Compound & Symmetry & System & Method & Remark & Result & lab value \\
\hline
TcMnO3 & R3c, No. 161 & - & HSE & - & calculated least direct gap 2.66 eV; density 6.09 g/cm³ & - \\
Mo2V3Fe3O18 & P2_1/m, No. 11 & - & r2SCAN+U & - & calculated least direct gap 2.30 eV & - \\
ordered LiAuI2.5Br1.5 & P1, No. 1 & without spin polarization & r2SCAN+rVV10 & - & calculated least direct gap 0.92 eV & - \\
PdN2O6 & P2_1/c, No. 14 & - & HSE & - & calculated least direct gap 3.54 eV & - \\
KGeP & P-43m & - & HSE & - & calculated least direct gap 1.34 eV & - \\
TaTl3Se4 & I-43m, No. 217 & - & HSEsol & - & calculated least direct gap 2.70 eV; density 7.64 g/cm³; energy above competing phases -29 meV/atom & - \\
IrPSe & R3 & - & HSE & - & calculated least direct gap 2.86 eV & - \\
CsMnF2 & P4/mmm & - & r2SCAN+U & - & calculated least direct gap 1.81 eV & - \\
V2Rb7Cl11 & C2/m, No. 12 & - & r2SCAN+rVV10 & - & calculated least direct gap 2.61 eV & - \\
SeS & C2, No. 5 & - & r2SCAN+rVV10 & - & calculated least direct gap 1.77 eV & - \\
ThOS & P4/nmm & - & HSE & - & calculated least direct gap 2.02 eV & band gap 2.22 eV (single crystal, single-crystal optical absorption) \\
CsICl & I4/mmm, No. 139 & - & HSE & - & calculated least direct gap 3.54 eV & - \\
ReTiBa2O6 & Fm-3m, No. 225 & - & r²SCAN & - & calculated least direct gap 0.78 eV & - \\
ULuO4 & I4_1/amd, No. 141 & - & r²SCAN & - & calculated least direct gap 0.21 eV & - \\
Mg3PoSe2 & I-4m2, No. 119 & - & HSE & - & calculated least direct gap 2.24 eV & - \\
CaCO3 & P-62c, No. 190 & - & HSE & - & calculated least direct gap 6.58 eV & - \\
K2TeO3 & P-3, No. 147 & - & HSE & - & calculated least direct gap 4.98 eV & - \\
CoO2H2 & C2/m, No. 12 & - & r2SCAN+rVV10 & - & calculated least direct gap 1.19 eV & - \\
FeAg2TeO6 & P1, No. 1 & - & r²SCAN & - & calculated least direct gap 0.39 eV & - \\
RuTiF6 & R-3, No. 148 & - & r2SCAN+rVV10 & - & calculated least direct gap 0.98 eV & - \\
R-Nb2O5 & C2/m, No. 12 & - & r²SCAN & - & calculated least direct gap 3.35 eV & Nb2O5 (orthorhombic, Pbam): band gap 3.5 eV \\
Cu2Ba3S2F4 & I4/mmm, No. 139 & - & HSE & - & calculated least direct gap 2.85 eV & - \\
Tb2O3 & P-3m1 & - & HSE & 4f levels left out & calculated least direct gap 6.14 eV & Tb2O3 (Ia-3): band gap 3.8 eV \\
RbNaTl2Te4 & I422 & - & HSE & - & calculated least direct gap 0.84 eV & - \\